According to MACE-MPA-0 (machine-learned potential), a sheet of As5P (+0.75% biaxial strain in its plane) has a lowest optical phonon at the zone centre (negative if imaginary) of 24.79 cm⁻¹.

According to DFT-r2SCAN, InPt4La2Si3 [P-4m2] (+2% biaxial strain in the (001) plane, other dimensions held) has a density of states within about 0.2 eV of the Fermi level of 0.474 states/eV per atom, an energy relative to the unstrained cell of 13.91 meV/atom and a mean in-plane stress, positive in tension of 5.349 GPa.

According to revTPSS, HgPb3S4 [P4/mmm] has an energy of formation of -0.38 eV per atom.

According to DFT (LDA), Ti2CN [P-3m1] (P-3m1 order with 100% unlike pairs) (remark: doubtful: it includes the strain energy of another functional's geometry) has an energy relative to the P-3m1 order with 33% unlike pairs of 14.10 meV/atom.

At the SevenNet-0 (machine-learned potential) level, SnMg2S4 [I-42m] (+1.2% biaxial strain in the (100) plane) shows an energy relative to the unstrained cell of 0.923 meV/atom and a mean in-plane stress, positive in tension of 0.473 GPa.

According to DFT-PBEsol, CdZn5S5Se [P3m1] has an elastic constant C13 of 44.79 GPa, an elastic constant C33 of 139.8 GPa, an elastic constant C44 of 23.74 GPa, a Poisson's ratio (Hill average) of 0.323, a longitudinal speed of sound in a polycrystal of 4.921 km/s and a transverse speed of sound in a polycrystal of 2.515 km/s.

At the DFT-r2SCAN level, Sc2Ge2O7 (scandium pyrogermanate) [C2/m] (at 9 GPa) (remark: doubtful) shows a mean electron mass of 2.37 electron masses.

At the PET-MAD-S 1.6 (machine-learned potential) level, SrAgZn [P-62m] shows a shear modulus (Hill average) of 14.88 GPa, a Young's modulus (Hill average) of 39.60 GPa, an elastic constant C11 of 47.67 GPa, an elastic constant C12 of 29.33 GPa, an elastic constant C13 of 33.88 GPa and an elastic constant C33 of 68.64 GPa.

According to SCAN, LiAlSnPbO6 [R3] has a mean electron mass of 0.32 electron masses.

At the DFT (LDA) level, LiH3NBr [P21] (on the lattice of LiH3NI) shows a calculated band gap of 3.79 eV.

According to HSE06+D3, Al4S4BrClI2 [P1] has a density of 2.816 g/cm³, a mean distance to the nearest neighbour of 2.283 Å, a lattice constant a of 7.496 Å, a lattice constant b of 7.484 Å, a lattice constant c of 7.917 Å and a mean distance from the S site to its 3 nearest neighbours of 2.305 Å.

At the DFT (LDA) level, Pt2AgIn4 [R-3m] shows a calculated band gap of 0.00 eV.

According to DFT-r2SCAN, Ge5Se4Te [Immm] has a volume of 23.0 Å³ per atom.

At the HSE06@PBE level, h-boron nitride [P63/mmc] shows a calculated smallest direct gap of 4.854 eV. Experiment gives BN (hexagonal (layered), P63/mmc) a smallest direct gap of 6.42 eV (film, 300 K, photocurrent excitation spectroscopy).

At the PBEsol+DMFT level, CoNbHfSi2 [I-4m2] shows a largest lasting moment of a d shell in the paramagnet of 0.362 μB, a largest instantaneous moment of a d shell of 1.750 μB and a mass enhancement of the quasiparticles of 1.263.

At the DFT-HSE06 level, Gd3YCd12 [P-6m2] shows a calculated band gap of 0.00 eV.

According to r2SCAN+D3(BJ), NbTe2 [P63/mmc] (+2% biaxial strain in the (0001) plane) has a density of states within about 0.4 eV of the Fermi level of 0.662 states/eV per atom, an energy relative to the unstrained cell of 7.969 meV/atom and a mean in-plane stress, positive in tension of 2.474 GPa.

According to DFT-HSE06, Li2Na2AgRb3Te4 [Fmm2] has a calculated smallest direct gap of 1.719 eV and a hole mass (harmonic mean over directions) of 0.684 m_e.

According to DFT-PBEsol, Mg2Sc2Ti [I4/mmm] (+0.75% shear strain between [001] and [110]) has a calculated band gap of 0.00 eV.

According to HISS, NpLi3S4 [Pmmm] (remark: doubtful: it includes the strain energy of another functional's geometry) has an energy relative to the Fmmm order of 98.36 meV/atom.

At the DFT-PBEsol level, Ru2Fe [I4/mmm] shows a volume of 12.5 Å³ per atom.

At the DFT-PBEsol level, La3Pd4Cu4 [Immm] (+1% uniaxial strain along [100]) shows a density of states within about 0.4 eV of the Fermi level of 0.454 states/eV per atom, an energy relative to the unstrained cell of 0.505 meV/atom and a uniaxial stress, positive in tension of 0.904 GPa.

At the SevenNet-l3i5 (machine-learned potential) level, Pt8Sc2P [P4/mmm] shows an energy of formation of -0.92 eV per atom.

According to SevenNet-l3i5 (machine-learned potential), PbZn3CdO6 [R3m] has a volume of 13.7 Å³ per atom.